Simulation summary

Calculations on NbPd2CoSi4 (space group Pm) with LDA yield a density of states within about 0.2 eV of the Fermi level of 0.381 states/eV per atom.
Calculations on monoclinic C₆H₄N₂O₄ (space group P2₁/c) (external pressure of 3 GPa) with rVV10 yield a volume of 9.0 Å³/atom. When C6H4N2O4 (P21/c) at ambient pressure is measured, the volume is 10.42 Å³/atom (diffraction).
Calculations on HfSn2S4Se2 (space group Cm) with r²SCAN+D3(BJ) yield a theoretical smallest direct gap of 1.351 eV.
With HSE, we obtain for monoclinic Gd₄SnPTe₂ (space group P2/m) (P2/m ordered phase, 46% dissimilar pairs) a magnetic moment of 3.56 μB/atom.
Calculations on triclinic Ca₂Sb₃AsP₂ (space group P1) with HSE yield a density of 4.553 g/cm³, a mean distance to the nearest neighbour of 2.553 Å, a lattice constant a of 4.766 Å, a lattice constant b of 7.063 Å and a lattice constant c of 7.414 Å.
With HSE, we obtain for trigonal Hg₃Zn₃Se₄Te₂ (space group P3m1) (under uniaxial strain of -3% in the [0001] direction) a theoretical smallest direct gap of 0.628 eV.
With v2-sregTM, we obtain for FeNi5As (space group P4/mmm) a density of states within about 0.2 eV of the Fermi level of 0.436 states/eV per atom, a spin polarisation near the Fermi level of -14.96 % and a largest spin moment on one atom of 3.116 μB.
With LDA, we obtain for monoclinic In₂AlPN₄ (space group Pm) (constrained to the In₂AlBN₄ lattice) a density of states within about 0.2 eV of the Fermi level of 0.191 states/eV per atom.
With GGA-PBEsol, we obtain for tetragonal WCo₄Al₅ (space group P4/mmm) a volume of 12.0 Å³/atom.
Calculations on orthorhombic MgIrRuMnC (space group Pmmm) with HSE (remark: not the ground state) yield a longitudinal speed of sound in a polycrystal of 5.687 km/s, a transverse speed of sound in a polycrystal of 3.071 km/s and an elastic Debye temperature of 431.4 K.
Calculations on BaHfTa2O8 (space group P-3m1) with GGA-PBEsol yield a bulk modulus of 67 GPa.
Calculations on Hg3Zn2Te5 (space group Cm) with GGA-PBEsol yield a mean distance from the Hg site to its 4 nearest neighbours of 2.810 Å.